DFT results

compound; symmetry; case; observed; method; remark; result
Ba2CuTeO6; No. 12; -; Ba2CuTeO6 (I4/m): volume 13.50 Å³/atom (diffraction); r2SCANh; -; cell volume per atom 14 Å^3/atom
D023 hafnium trialuminide; -; -; -; GGA-PBE; -; cell volume per atom 17 Å^3/atom
EuF3; Pnma; -; volume 12.74 Å³/atom (diffraction); vdW-DF3-opt2; -; cell volume per atom 13 Å^3/atom
scandium chloride; No. 148; -; cohesive energy 4.45 eV per atom (heats of formation); r²SCAN; -; binding energy per atom relative to free atoms 4.40 eV/atom
brucite magnesium hydroxide; No. 164; -; -; HSE06+D3; -; maximum phonon frequency at Γ with the non-analytical term correction 3924 cm-1
orthorhombic dinickel silicide; -; -; Young's modulus 160.88 GPa; HSEsol; -; "aggregate shear modulus 71.4 GPa; Young's modulus (isotropic average) 193 GPa; isotropic Poisson's ratio 0.352; single-crystal elastic constant C11 206 GPa; single-crystal elastic constant C12 201 GPa; single-crystal elastic constant C13 171 GPa"
A15 trichromium silicide; -; -; shear modulus 137 GPa, Young's modulus 351 GPa, Poisson's ratio 0.286, C11 415.5 GPa (single crystal, ultrasonic wave speeds), C12 98.7 GPa; r²SCAN; -; "aggregate shear modulus 160 GPa; Young's modulus (isotropic average) 352 GPa; isotropic Poisson's ratio 0.0999; single-crystal elastic constant C11 384 GPa; single-crystal elastic constant C12 28.0 GPa; single-crystal elastic constant C13 28.0 GPa"
BaHgS2; No. 26; -; volume 27.86 Å³/atom (296 K, diffraction); PBE0; -; cell volume per atom 28 Å^3/atom
D03 Fe3Ga; No. 225; -; a = 5.812 Å; r2SCAN0; -; lattice parameter a 5.895 angstrom
Rb2Zn3(SeO3)4; P21/c; -; volume 17.32 Å³/atom (293 K, diffraction); revTPSS; -; cell volume per atom 19 Å^3/atom
L21 Rh2MnSn; -; -; saturation moment per atom 0.775 μB (L2_1); vdW-DF-cx; in its own antiferromagnetic order; magnetization M 0.0 Bohr magnetons per atom
cubic potassium tantalate; -; using the r²SCAN-relaxed structure; band gap 3.5 eV (n-type); r2SCAN0; -; calculated bandgap 4.6 eV
perovskite calcium stannate; -; -; shear modulus 89.3 GPa (powder, ultrasonic interferometry); r2SCANh; -; "aggregate shear modulus 92.5 GPa; Young's modulus (isotropic average) 236 GPa; isotropic Poisson's ratio 0.273; single-crystal elastic constant C11 314 GPa; single-crystal elastic constant C12 106 GPa; single-crystal elastic constant C13 126 GPa"
lead sesquioxide; No. 14; -; volume 15.28 Å³/atom (diffraction); vdW-DF3-opt2; -; cell volume per atom 16 Å^3/atom
rubidium chlorate; No. 160; -; -; B3LYP; -; calculated direct band gap 7.45 eV
InPS4; I-4; -; -; r²SCAN; -; binding energy per atom relative to free atoms 3.43 eV/atom
Ga4SnS7; Pc; on the r2SCAN structure; band gap 3.1 eV (monoclinic); HSE06 with spin-orbit coupling; -; calculated direct band gap 3.45 eV
half-Heusler hafnium nickel tin; No. 216; -; -; r2SCAN+D3; -; "single-crystal elastic constant C33 274 GPa; single-crystal elastic constant C44 83.5 GPa; single-crystal elastic constant C66 83.5 GPa"
defect chalcopyrite mercury gallium selenide; No. 82; -; band gap 1.95 eV; rVV10; -; calculated bandgap 0.6 eV
C15 TaCo2; No. 227; -; -; HSE06, corrected for spin-orbit coupling; -; formation energy from the elements 0.0 eV/atom
PrPt2; Fd-3m; -; a = 7.711 Å (MgCu2 type); PBE0; -; lattice parameter a 7.772 angstrom
L12 ScPt3; -; -; formation enthalpy -380 kJ/mol, or -0.98 eV/atom; r2SCAN+rVV10; -; formation energy from the elements -1.1 eV/atom
tetragonal Na3PS4; P-421c; -; highest zone-centre phonon 570 cm⁻¹ (powder, 100 K, Raman); r2SCAN0; without LO-TO splitting; highest phonon wavenumber at q = 0 (without LO–TO splitting) 586 cm-1
eulytite (bismuth orthosilicate); -; -; volume 14.32 Å³/atom (diffraction); r²SCAN; -; cell volume per atom 14 Å^3/atom